{"compound": "MgAgCuIn", "space_group": "F-43m", "system": "Ga substituting for In, 1 in 8", "method": "PET-MAD-S 1.6 (machine-learned potential)", "substitution energy [eV]": 0.03}
{"compound": "CaNi2O5", "space_group": "Pmmn", "method": "DFT (PBEsol)", "remark": "doubtful; without LO-TO splitting", "top optical phonon [cm⁻¹]": 791}
{"compound": "rhombohedral TiIn2ZnO6", "space_group": "R3, #146", "system": "neutral point defect O_i, 40-atom simulation cell, with respect to the elemental phases", "method": "r²SCAN+D3(BJ)-ATM", "defect formation energy [eV]": 1.46}
{"compound": "orthorhombic AlRu3Sc2", "space_group": "Cmmm, #65", "system": "(0 1 0) slab, film thickness 13.1 Å", "method": "r2SCAN meta-GGA", "work function [eV]": 4.22}
{"compound": "NaTlO2", "space_group": "I41/amd", "system": "(101) surface, 8.5 Å film", "method": "HSE06 hybrid DFT", "remark": "doubtful: it includes the strain energy of another functional's geometry", "surface energy [J/m²]": 0.49}
{"compound": "triclinic ordered Zn0.5Cd0.5Sn0.5Ge0.5As2", "space_group": "P1, #1", "method": "vdW-DF3-opt1", "remark": "doubtful: it includes the strain energy of another functional's geometry", "energy of mixing from ZnCdGe2As4 and ZnCdSn2As4 in the P1 structure [meV/atom]": 6.325}
{"compound": "monoclinic Fe2CoSe4", "space_group": "C2/m, #12", "system": "(0 1 0) slab, film thickness 5.2 Å", "method": "DFT (PBEsol)", "net moment [μB per atom]": 0.51}
{"compound": "rhombohedral Bi2S2Se", "space_group": "R-3m, #166", "system": "sheet, layer number N = 1", "method": "DFT-LDA", "cleavage energy [J/m²]": 0.22}
{"compound": "orthorhombic ordered Sn0.3Ge0.3Si0.4", "space_group": "Imm2, #44", "method": "GFN1-xTB (tight binding)", "volume [Å³ per atom]": 25.4}
{"compound": "hexagonal WNbTiN3", "space_group": "P-6, #174", "system": "neutral point defect V_N, 36-atom supercell", "method": "HSE06 hybrid DFT", "density of states within about 0.4 eV of the Fermi level [states/eV per atom]": 0.135}
{"compound": "tetragonal RhFeSe2", "space_group": "P-4m2, #115", "system": "sheet, layer number N = 1", "method": "rev-vdW-DF2", "theoretical band gap [eV]": 0.00}
{"compound": "PbCa2Br6", "system": "point defect Se_Br (next to 1 Ca and 2 Pb) in a sheet, 1 in every 18 substituted", "method": "r2SCAN meta-GGA", "substitution energy [eV]": 2.49}
{"compound": "orthorhombic tungsten phosphide", "lab value": "band gap 0 eV (a metal, no gap)", "method": "HSE06 hybrid DFT", "theoretical band gap [eV]": 0.00}
{"compound": "monoclinic VNbSe4", "space_group": "C2/m, #12", "method": "DFT-LDA", "density of states within about 0.4 eV of the Fermi level [states/eV per atom]": 0.593, "spin polarisation near the Fermi level [%]": -8.99, "largest spin moment on one atom [μB]": 1.125}
{"compound": "tetragonal Ag8Rh", "space_group": "I4/mmm, #139", "system": "(1 0 0) slab, film thickness 8.5 Å", "method": "HSE12s", "remark": "doubtful", "work function [eV]": 3.97}
{"compound": "orthorhombic AuCsTe", "space_group": "Pmma, #51", "system": "neutral point defect Cs_Au, 24-atom simulation cell, with respect to the elemental phases", "method": "HSE06 hybrid DFT", "defect formation energy [eV]": -0.21}